{"formula": "Tl4HgS2", "sg": "P-1", "xc": "hybrid DFT (HSE06)", "mean atomic volume [Å3/atom]": 37}
{"formula": "MnGeS4", "sg": "C2/m", "case": "freestanding sheet, 2 layers", "xc": "hybrid DFT (HSE06)", "remark": "doubtful", "electron affinity (EA) [eV]": 6.2}
{"formula": "NiWO4 (nickel tungsten oxide)", "sg": "C2/m", "case": "gallium-for-nickel substitution (site 2 of 2), 1 in 4", "xc": "hybrid DFT (HSE06)", "calculated largest spacing between adjacent energy levels near the Fermi level [eV]": 3.718, "calculated energy gap between occupied and unoccupied states [eV]": 0.000, "cell spin magnetic moment [μB]": 5, "maximum spin magnetic moment on a single atom [μB]": 1.733, "experiment": "NiWO4 (P2/c): optical gap = 3.0 eV (from a Tauc plot that assumes an indirect gap, at room temperature, by optical absorption, on a platelet of compacted powder)"}
{"formula": "LaIr2Al2", "sg": "P4/nmm", "case": "(100) surface, 12.8 Å film", "xc": "MS-B86bl", "calculated VBM–CBM gap [eV]": 0.0}
{"formula": "Ga2Al3As4Sb", "sg": "Imm2", "case": "(010) surface, 4.1 Å film", "xc": "DFT (r2SCAN)", "E_vac − E_VBM [eV]": 5.1}
{"formula": "Zr5Sb4", "sg": "P63/mcm", "case": "phosphorus-for-antimony substitution (8-fold site), 1 in 16", "xc": "DFT (r2SCAN)", "D(E) averaged from about 0.4 eV below to about 0.4 eV above E_F [states/eV per atom]": 0.539}
{"formula": "Hf4C2AsS", "sg": "P-6m2", "case": "(11-20) surface, 6.7 Å film", "xc": "optB88-vdW", "calculated VBM–CBM gap [eV]": 0.0}
{"formula": "VHf2S4Se2", "sg": "C2/m", "case": "freestanding sheet, 2 layers", "xc": "HSEsol", "E_vac − E_VBM [eV]": 6.2}
{"formula": "CoSb2O3Br2", "case": "freestanding sheet", "xc": "vdW-DF2", "remark": "not the ground state", "maximum spin magnetic moment on a single atom [μB]": 2.495}
{"formula": "alpha-nickel(II) molybdate", "xc": "HSE03", "calculated largest spacing between adjacent energy levels near the Fermi level [eV]": 3.716, "calculated energy gap between occupied and unoccupied states [eV]": 3.716, "maximum spin magnetic moment on a single atom [μB]": 1.730, "experiment": "band gap = 2.35 eV (monoclinic alpha-NiMoO4, powder, UV-Vis absorption), ordered moment = 1.62 μB (for Ni, 1.5 K, neutron powder diffraction)"}
{"formula": "AuPt4Sc", "sg": "F-43m", "xc": "DFT (r2SCAN)", "calculated VBM–CBM gap [eV]": 0.0}
{"formula": "GaPO2S2", "sg": "P1", "case": "neutral antisite phosphorus on the gallium sublattice, 36-atom cell, from the pure elements", "xc": "DFT-LDA", "remark": "doubtful: it includes the strain energy of another functional's geometry", "formation energy [eV]": 2.6}
{"formula": "(100)-oriented Pd3Pt4Ru surface", "sg": "I4/mmm", "case": "7.7 Å film", "xc": "hybrid DFT (HSE06)", "calculated VBM–CBM gap [eV]": 0.0}
{"formula": "Sc3PdAg2", "sg": "P4/mmm", "case": "neutral Pd vacancy, 24-atom cell, from the pure elements", "xc": "optB88-vdW", "remark": "doubtful: it includes the strain energy of another functional's geometry", "formation energy [eV]": 2.5}
{"formula": "InAuPd", "sg": "R-3m", "xc": "SevenNet-0 (machine-learned potential)", "remark": "doubtful: the cell is unstable against strain in DFT", "incompressibility [GPa]": 81}
{"formula": "(100)-oriented Sn2Pd4La surface", "sg": "P42/mnm", "case": "12.0 Å film", "xc": "MS0", "remark": "doubtful: it includes the strain energy of another functional's geometry", "surface formation energy [J/m²]": 1.4}
{"formula": "InAg5", "sg": "R3m", "case": "tin-for-indium substitution, 1 in 4", "xc": "DFT (PBEsol)", "substitutional energy [eV]": 0.2}
{"formula": "HfCoSi", "sg": "Pnma", "case": "Al substituting for Co, 25% Al", "xc": "TASK", "D(E) averaged from about 0.4 eV below to about 0.4 eV above E_F [states/eV per atom]": 0.461}
{"formula": "Co4Al3SiGe4", "sg": "I-42m", "xc": "DFT (r2SCAN)", "crystallographic density D_x [g/cm3]": 6.167, "average nearest-neighbor distance [Å]": 2.386, "length of lattice vector a [Å]": 5.582, "unit cell dimension c [Å]": 10.98, "average distance between Si and its 4 nearest neighbours [Å]": 2.370, "average distance between Al and its 4 nearest neighbours [Å]": 2.447}
{"formula": "BiInO3 (bismuth indate)", "sg": "R3c", "case": "gallium-for-indium substitution, 1 in 8", "xc": "PET-MAD-S 1.6 (machine-learned potential)", "substitutional energy [eV]": -0.3}
{"formula": "YBr3 (yttrium tribromide)", "sg": "R-3", "case": "freestanding sheet, 3 layers", "xc": "HISS", "calculated VBM–CBM gap [eV]": 5.7}
{"formula": "Mg3Gd", "sg": "Fm-3m", "xc": "PBEsol+U", "remark": "not the ground state", "net magnetization [Bohr magnetons per atom]": 1.9}
{"formula": "CaO2 (calcium dioxide)", "sg": "C2/c", "case": "yttrium-for-calcium substitution, 12.5% Y", "xc": "SOGGA", "calculated largest spacing between adjacent energy levels near the Fermi level [eV]": 1.504, "calculated energy gap between occupied and unoccupied states [eV]": 0.000}
{"formula": "(11-20)-oriented VPbAsO6 surface", "sg": "P312", "case": "10.0 Å film", "xc": "DFT (r2SCAN)", "E_vac − E_VBM [eV]": 7.2}